Calculated properties

MS2 predicts that monoclinic BiGeRbS4 (P21/c, No. 14) has a length of lattice vector a of 6.604 angstrom, a lattice constant b of 6.846 angstrom, a c of 17.967 angstrom and a ∠(a, c) of 107.67 °.
MS2 gives spinel Cr2MnS4 a length of lattice vector a of 10.078 angstrom. Measurements on it find a = 10.05 Å (spinel structure).
optB86b-vdW predicts that cubic perovskite BaO3Sn has a length of lattice vector a of 4.143 angstrom. Experiment gives it a = 4.116 Å (cubic).
vdW-DF3-opt2 predicts that defect chalcopyrite Ga2HgSe4 has a length of lattice vector a of 5.762 angstrom and a c of 10.890 angstrom. When it is measured, a = 5.715, c = 10.78 Å (defect chalcopyrite, 298 K).
PBE+D3 predicts that PrAlO3 (R-3c) has a length of lattice vector a of 5.365 angstrom and a c of 12.997 angstrom. When it is measured, a = 5.334, c = 12.984 Å (neutron powder diffraction).
optB88-vdW gives chlorargyrite (AgCl) a length of lattice vector a of 5.566 angstrom. Experiment gives AgCl (Fm-3m) a = 5.558 Å (rock salt).